Calculated properties

When V3Ta2CN4 (space group I4/mmm, tetragonal) is calculated with r2SCAN meta-GGA, the electronic density of states near the Fermi level (within about 0.2 eV) is 0.601 states/eV per atom. When ThCr2Si2-type Rh2BaAs2(101) (film thickness 3.8 Å) is calculated with r2SCAN meta-GGA, the E_surf is 1.0 J m-2. When Pb3S2Se (space group P-3m1) is calculated with DFT-LDA, the cell length a is 4.181 Å and the c lattice constant is 10.27 Å. When a neutral Pb vacancy in ScPb2TaO6 (space group Amm2) (30-atom cell, from the pure elements) is calculated with r2SCAN meta-GGA, the energy of formation is 4.4 eV. We ran DFT (PBE) on TaNbTe8 (space group P422) (remark: doubtful: the k-mesh, or the interpolation on it, may be too coarse) and found that its highest Γ-point phonon frequency of the simulation cell is 208.2 cm-1. We ran HSE06 hybrid DFT on ordered YSc0.5Ga0.5N2(11-20) (space group R3m, rhombohedral) (film thickness 8.2 Å) and found that its computed band-gap energy is 1.6 eV. When Cd2ZnF2Br4 (space group I4/mmm, tetragonal) is calculated with DFT (PBEsol), the ⟨ε∞⟩ is 3.287 and the n∞ (orientational average) is 1.813. When TaVO4 (space group I41md, tetragonal) is calculated with LAK, the magnetization M is 0.3 μ_B/atom. When the (100) surface of ScInGaN3 (space group P21/m) (11.1 Å film) is calculated with PET-OMAD-S (machine-learned potential), the E_surf is 2.6 J m-2. When GeTe (space group Ibam, orthorhombic) is calculated with DFT-LDA, the mean atomic volume is 34 Å3/atom. Experimentally, GeTe (Fm-3m) has a volume of 27.16 Å³/atom (diffraction). We ran MACE-MPA-0 (machine-learned potential) on the point defect Nb_Mo (3-fold site) in Mo2Hf2C3 (space group R3m, rhombohedral) (substituted fraction x = 1/8) and found that its substitution energy E_sub is -0.3 eV. We ran SevenNet-l3i5 (machine-learned potential) on vacancy-ordered double perovskite Cs2TeCl6(111) (space group Fm-3m, cubic) (film thickness 12.1 Å) and found that its E_surf is 0.0 J m-2. We ran r2SCAN meta-GGA on Ta2VCo6Ni3 (space group R3m) (remark: doubtful) and found that its electronic density of states near the Fermi level (within about 0.4 eV) is 0.539 states/eV per atom, its spin polarization near the Fermi level is -47.23 %, its largest on-site spin moment is 1.118 Bohr magnetons and its alloy formation enthalpy from the R-3m parent compounds VCo2Ni and TaCo2Ni is 13.60 meV atom⁻¹. We ran DFT-LDA on SnSi4Ge2C3 (space group Imm2, orthorhombic) (remark: doubtful: it includes the strain energy of another functional's geometry) and found that its alloy formation enthalpy from the Imm2 parent compounds SnSi4Ge5 and SnSi4C5 is 315.7 meV atom⁻¹. We ran RPBE on the neutral point defect V_S in BaS2 (space group C2/c, monoclinic) (24-site supercell, μ_S at the S-rich limit) (remark: doubtful: it includes the strain energy of another functional's geometry) and found that its energy of formation is 0.5 eV. We ran vdW-DF-C09 on the neutral point defect La_Mo in Chevrel-phase Mo6LaS8 (supercell size: 30 atoms, reference: pure elements) (remark: doubtful: it includes the strain energy of another functional's geometry) and found that its energy of formation is -0.1 eV. We ran DFT (PBE) on a 2D sheet of AlInSTe2 and found that its cell length a is 3.928 Å and its geometric thickness (center to center of the outermost atoms) is 6.706 Å. When the point defect Ni_Co (next to 9 Co and 3 Ru) in Co3Rh2Ru (space group P3m1, trigonal) (with 16.7% nickel) is calculated with DFT (PBE), the electronic density of states near the Fermi level (within about 0.4 eV) is 1.235 states/eV per atom, the spin polarization near the Fermi level is -18.24 %, the net μ_spin per cell is 9.611 Bohr magnetons and the largest on-site spin moment is 1.780 Bohr magnetons. We ran PET-MAD-S 1.6+D3(BJ) (machine-learned potential) on chalcopyrite AlCuS2(110) (space group I-42d, tetragonal) (film thickness 3.8 Å) and found that its E_surf is 0.7 J m-2. We ran r2SCAN+rVV10 on ordered TiS0.5Se0.75Te0.75 (space group P3m1, trigonal) and found that its electronic density of states near the Fermi level (within about 0.4 eV) is 0.539 states/eV per atom. When a neutral H interstitial in TaWSe4 (space group P-3m1) (36-atom cell, from the pure elements) is calculated with SevenNet-l3i5 (machine-learned potential) (remark: doubtful: it includes the strain energy of another functional's geometry), the energy of formation is 3.0 eV. When ordered Ta0.5Nb0.5C(11-20) (space group P-6m2, hexagonal) (film thickness 7.6 Å) is calculated with DFT (PBEsol), the mean nearest-neighbor separation is 2.131 Å, the film thickness measured between the outermost atomic centers is 5.936 Å and the minimum distance between any two atoms is 2.027 Å. When sidorenkite (MnNa3CPO7) is calculated with DFT (PBEsol), the cell length a is 5.145 Å, the lattice constant b is 6.737 Å, the c lattice constant is 8.984 Å, the theoretical density is 2.974 g/cm^3, the mean nearest-neighbor separation is 1.695 Å and the lattice parameter β (conventional cell) is 90.30 °. When it is measured, a = 8.986, b = 6.736, c = 5.16 Å (300 K, powder X-ray diffraction, on the paper's own axes) and the density is 2.9 g/cm³ (sidorenkite). We ran r2SCAN+D3(BJ) on ilmenite-type ZnGeO3(11-20) (film thickness 10.0 Å) (remark: doubtful: the cells may differ in a second way, such as a distortion that only some of them made, so their differences needn't come from the stated change) and found that its valence band maximum below the vacuum level is 7.5 eV. When NbP(110) (space group I41md, tetragonal) (film thickness 8.2 Å) is calculated with DFT (PBEsol), the work function Φ is 4.0 eV. We ran optB88-vdW on Cd3CoSe2S2 (space group Amm2) (remark: doubtful: it includes the strain energy of another functional's geometry) and found that its alloy formation enthalpy from the Amm2 parent compounds Cd3CoS4 and Cd3CoSe4 is 2.632 meV atom⁻¹. When the (111) surface of L12 Cu3Au (space group Pm-3m) (8.8 Å film) is calculated with r2SCAN meta-GGA (remark: doubtful: it includes the strain energy of another functional's geometry), the E_surf is 1.3 J m-2. We ran DFT (PBE) on CuBa2O3(100) (space group Immm, orthorhombic) (film thickness 7.6 Å) and found that its computed band-gap energy is 0.0 eV. When the neutral point defect V_Mo (site 2 of 2) in MoN (space group P63/mmc, hexagonal) (biaxially strained by -1% in the (0001) plane, supercell of 32 atoms, molybdenum-rich) is calculated with DFT (PBE), the energy of formation is -0.2 eV. We ran DFT (PBEsol) on a (001)-oriented surface of low cristobalite (SiO2) (film thickness 5.3 Å) and found that its mean nearest-neighbor separation is 1.572 Å, its film thickness measured between the outermost atomic centers is 3.905 Å and its minimum distance between any two atoms is 1.523 Å. When Sb substituting for Te (site 3 of 3) in Hf2SeTe3 (space group P3m1) (1 in 12) is calculated with r2SCAN+rVV10, the cell length a is 3.876 Å, the c lattice constant is 13.78 Å, the ⟨d⟩ from the doped site to its 3 NNs is 2.816 Å and the relative change in volume per atom is 0.979 %. We ran DFT (PBE) on PdTiSi2(110) (space group Pmc21, orthorhombic) (film thickness 8.8 Å) and found that its electronic density of states near the Fermi level (within about 0.2 eV) is 0.559 states/eV per atom.